First-principles data

Au-Al compound Au3Al [Pm-3m, No. 221] | r2SCAN meta-GGA | calculated band gap 0.00 eV
BaLaPS [Pnma, No. 62] | HSE06 hybrid DFT | calculated band gap 1.48 eV
ZnAlAsTe [Pmn21, No. 31] | DD-r2SCANH with spin-orbit coupling | calculated band gap 2.26 eV
Cs2NaTaS4 [P21/m] | an optimally tuned hybrid with spin-orbit coupling | calculated band gap 4.81 eV
silver sulfide Ag2S [P42/nnm, No. 134] | HSE06 hybrid DFT | calculated band gap 1.49 eV [expt.: Ag2S (P21/c): band gap = 1.0 eV (diffuse reflectance spectroscopy)]
silver gallium iodide AgGaI4 [P-42c, No. 112] | HSE06 hybrid DFT | calculated band gap 2.50 eV
beryllium phosphide BeP2 [Pna21, No. 33] | HSEsol | calculated band gap 1.93 eV
hafnium zirconium platinum antimonide Hf3Zr2PtSb3 [P63/mcm, No. 193] | r2SCAN+rVV10 | calculated band gap 0.00 eV
ordered AlOBr0.5Cl0.5 [Pmm2, No. 25] | HSE06 hybrid DFT | calculated band gap 5.64 eV
barium aluminum uranium oxide Ba2AlUO6 [Fm-3m, No. 225] | r2SCAN meta-GGA | calculated band gap 2.08 eV
barium platinum telluride BaPtTe [F-43m, No. 216] | DFT (PBE) | calculated band gap 0.00 eV
sodium scandium indium selenide NaSc2InSe4 [C2/m, No. 12] | HSEsol | calculated band gap 1.41 eV
Ca4OF6 [P42/nmc, No. 137] | r2SCAN meta-GGA | calculated band gap 5.39 eV
sodium silver bromide Na3Ag2Br5 [I4/mmm, No. 139] | HSEsol | calculated band gap 2.58 eV
RbLi4F5 [I41/amd] | an optimally tuned hybrid with spin-orbit coupling | calculated band gap 13.11 eV
(Br2)(Cl2)(ICl3) [P1, No. 1] | DD-r2SCANH with spin-orbit coupling | calculated band gap 3.00 eV
KAlTe2 [I4/mcm] | HSE06 hybrid DFT | calculated band gap 2.43 eV
Tl5AuI4 [P4/m] | HSE06 hybrid DFT | calculated band gap 1.19 eV
Cs2InSbCl6 [R-3, No. 148] | r2SCAN meta-GGA | calculated band gap 1.08 eV
lithium aluminum fluoride Li3AlF6 [C2/m, No. 12] | HSE06 hybrid DFT | calculated band gap 10.59 eV
stannite CuZn2InSe4 | HSE06 hybrid DFT | calculated band gap 1.44 eV
AlHS2 [Cmc21, No. 36] | HSE06 hybrid DFT | calculated band gap 2.83 eV
lithium osmium fluoride Li2OsF5 [I422, No. 97] | DD-r2SCANH with spin-orbit coupling | calculated band gap 4.89 eV
barium cerium fluoride Ba2CeF8 [I4/mmm, No. 139] | r2SCAN meta-GGA | calculated band gap 3.08 eV